{"formula": "orthorhombic Ba3Bi2O", "sg": "Cmcm", "xc": "a learned potential, on slabs that it relaxed and DFT didn't", "Wulff-averaged surface energy from slabs optimized by a machine learning interatomic potential without DFT relaxation [J/m²]": 0.508, "relative area of the predominant {hkl} family on the equilibrium crystal shape (ECS), from MLIP-optimized slabs without DFT reoptimization [%]": 24, "Wulff shape flatness (MLIP-relaxed slabs, no DFT relaxation)": 1.23, "elongation of the equilibrium crystal shape from slabs relaxed with a machine-learned potential rather than DFT": 1, "equilibrium morphology sphericity (slabs optimised by ML potential, not by DFT)": 0.96}
{"formula": "NbMnPd6", "sg": "P4/mmm", "xc": "DFT (r2SCAN)", "max. atomic moment [μ_B]": 4.23, "saturation magnetisation μ_0M_s [T]": 0.00, "magnitude of the spin polarisation P at the Fermi energy [%]": 0.00, "min(E_non-FM) − E_FM [meV per magnetic atom]": -28}
{"formula": "α-Br4K2Zn", "xc": "DFT (r2SCAN)", "formation enthalpy [eV/atom]": -1.61}
{"formula": "orthorhombic Cd2SeTe2Zn", "sg": "Cmc21", "case": "interstitial Cl atom (Cl_i)", "xc": "r2SCAN+rVV10", "relaxation volume of one Cl interstitial [Å^3]": 21.0, "total magnetic moment of the cell with one extra Cl atom relative to the pristine cell [μ_B]": 1}
{"formula": "GdIr2", "sg": "Fd-3m", "xc": "DFT (r2SCAN)", "max. atomic moment [μ_B]": 7.11, "saturation magnetisation μ_0M_s [T]": 1.52, "magnitude of the spin polarisation P at the Fermi energy [%]": 14, "min(E_non-FM) − E_FM [meV per magnetic atom]": 18, "expt.": "net moment = 2.33 μB/atom (roughly, by magnetic measurements)"}
{"formula": "rhombohedral Rh3SnSr2", "sg": "R-3m", "case": "(01-12) facet", "xc": "DFT (r2SCAN)", "work function [eV]": 3.18}
{"formula": "rhombohedral N8Sc5Zr3", "sg": "R-3m", "case": "(01-12) facet", "xc": "the study of adsorption in BEEF-vdW (on RPBE's structures)", "BEEF-vdW ensemble uncertainty in the O adsorption energy [eV]": 0.45}
{"formula": "cubic NpO3Rb", "sg": "Pm-3m", "xc": "DFT (r2SCAN)", "D_calc [g/cc]": 7.69, "energy relative to the most stable decomposition products [meV atom⁻¹]": 53, "cohesive energy [eV/atom]": 5.67, "DOS at the Fermi level [per eV per atom]": 0.11}
{"formula": "monoclinic Br2FKSn", "sg": "P21/m", "xc": "rev-vdW-DF2", "net spin moment [μB per atom]": 0.00}
{"formula": "ZrNi4Zn", "sg": "F-43m", "xc": "DFT (r2SCAN)", "compression modulus [GPa]": 188}
{"formula": "fergusonite YNbO4", "sg": "C2/c", "case": "(010) surface", "xc": "r2SCAN+rVV10", "electron affinity (semilocal DFT) [eV]": 3.60, "semi-local DFT ionization potential (IP) [eV]": 7.71}
{"formula": "rhombohedral Pt2Y3", "sg": "R-3", "xc": "r2SCAN+rVV10", "formation enthalpy [eV/atom]": -1.11}